Simulation summary

We ran SCAN+rVV10 on tetragonal AuCs5O2Te (P4/mmm) (-1.5% strain applied along the [001] axis) (remark: doubtful) and found that its hole effective mass (harmonic mean over directions) is 1.887 m₀.

When triclinic Ag3Ga2InS5Se (P1) is calculated with PBEsol, the computed band gap is 0.62 eV.

When orthorhombic CuNi3V4 (Fmm2) (biaxially strained by +1.5% in the (001) plane) is calculated with PBEsol, the atomic volume is 11.8 Å3/atom.

We ran r2SCAN0 on Bi2Se3 (P-3m1) and found that its computed Eg^dir is 1.580 eV. Experiment gives Bi2Se3 (quintuple-layer structure, R-3m) a band gap of 0.3 eV (ARPES).

When orthorhombic C4H9NS3 (P2_12_12_1) is calculated with r2SCAN+D4, the electron effective mass is 1.72 m₀.

When trigonal CoNi2 (P-3m1) is calculated with RPA@PBEsol (remark: doubtful: it includes the strain energy of another functional's geometry), the formation energy from the elements is -0.01 eV atom⁻¹.

We ran PBEsol+DMFT on orthorhombic La2Mn2O5 (Pbam) (at the lattice parameters of La2Cu2O5) and found that its computed band gap is 0.00 eV.

When tetragonal CoCuNb2 (I4/mmm) (-3% strain applied along the [110] axis) is calculated with PBEsol, the density of states within about 0.2 eV of the Fermi energy is 0.853 states/eV per atom, the E_strain is 11.97 meV atom⁻¹ and the σ_uniaxial (tensile > 0) is -9.491 GPa.

We ran r2SCAN on α-PbO2-type SnO2 (Pbcn) (-4.5% biaxial strain in the (100) plane) and found that its atomic volume is 11.4 Å3/atom. As measured, unstrained SnO2 (P42/mnm) has a volume of 11.97 Å³/atom (diffraction).

When rhombohedral Be2Hg2MgTe5 (R3m) is calculated with M06-HF, the computed band gap is 6.29 eV.

When tetragonal Co9CrSc2 (P4/mmm) is calculated with mBEEF (remark: doubtful), the net spin moment is 0.71 μB/atom.

When tetragonal MnSiZn (P4/nmm) is calculated with MS2 (remark: not the ground state), the net spin moment is 0.67 μB/atom.

When orthorhombic Al6TiW2 (C222) (at p = 12 GPa) is calculated with r2SCAN, the atomic volume is 14.5 Å3/atom.

We ran PBEsol on monoclinic Hg2MgTe6Zn3 (Cm) and found that its electron effective mass is 0.05 m₀.

When orthorhombic Co4CuNb2W (Pmmm) is calculated with PBEsol, the atomic volume is 12.6 Å3/atom.

When trigonal Ge2Pt2Zn (P-3m1) is calculated with r2SCAN, the min. optical phonon freq. at Γ (imag. as negative) is 22.88 cm⁻¹.

We ran r2SCAN on hexagonal CTi2Zr (P6_3/mmc) and found that its min. optical phonon freq. at Γ (imag. as negative) is 27.15 cm⁻¹.

When Ba3SiO (Imma) is calculated with SG4, the min. optical phonon freq. at Γ (imag. as negative) is 11.44 cm⁻¹.

We ran r2SCAN on rhombohedral AlGa3N3P (R3m) and found that its atomic volume is 13.2 Å3/atom.

We ran rev-vdW-DF2 on ZrNiBi (Cmcm) and found that its density of states within about 0.2 eV of the Fermi energy is 0.637 states/eV per atom.

We ran PBEsol on Zr2IrAu (Pmc21) and found that its formation energy from the elements is -0.74 eV atom⁻¹.

When InGaZnO4 (R3m) (+4.5% shear strain between [11-20] and [1-100]) is calculated with r2SCAN, the computed Eg^dir is 1.656 eV. In the lab, unstrained InGaZnO4 (R-3m) shows a band gap of 3.27 eV (powder, optical gap).

When MgPb3Se2Te2 (Cmm2) is calculated with PBEsol (remark: doubtful), the refractive index at a wavelength of 193 nm is 1.272.

When CoNi5 (C2/m) (-1% biaxial strain in the (001) plane) is calculated with PET-OMat-S (machine-learned potential), the E_strain is 2.969 meV atom⁻¹ and the mean in-plane normal stress in the tension-positive convention is -4.527 GPa.

We ran AM05 on Sr2MgPd4Sb3 (P-4m2) (remark: doubtful: it includes the strain energy of another functional's geometry) and found that its formation energy from the elements is -0.80 eV atom⁻¹.

When Sr4TiCoO8 (Cmmm) (at 4 GPa) is calculated with HSE06, the computed band gap is 2.31 eV.

When orthorhombic Fe7Ni5 (Pmm2) is calculated with r2SCAN (remark: doubtful: it includes the strain energy of another functional's geometry), the formation energy from the elements is -0.01 eV atom⁻¹.

We ran PET-OMat-S+D3(BJ) (machine-learned potential) on orthorhombic In4Te3 (Pnnm) (biaxially strained by -4.5% in the (100) plane, cell otherwise fixed) and found that its E_strain is 35.82 meV atom⁻¹ and its mean in-plane normal stress in the tension-positive convention is -4.534 GPa.

We ran PET-OMat-S (machine-learned potential) on tetragonal GeHg2P4Si (I-4) and found that its G_Hill is 37.30 GPa, its polycrystalline Young's modulus (Hill) is 94.88 GPa, its c11 is 106.5 GPa, its c12 is 50.61 GPa, its c13 is 54.00 GPa and its c33 is 93.96 GPa.

We ran PBEsol on MgCu2SiS4 (Pmn21) (+1% biaxial strain in the (001) plane) and found that its electron effective mass is 0.23 m₀.

When monoclinic Ba2O8SnTi2 (C2/m) is calculated with rigid-ion Morse (force field) (remark: without LO-TO splitting), the highest phonon wavenumber at q = 0 (without LO–TO splitting) is 778 cm⁻¹.

When Zr2TiSe3Te3 (P3m1) (at 1.5 GPa) is calculated with r2SCAN+D3(BJ), the density of states within about 0.2 eV of the Fermi energy is 0.255 states/eV per atom.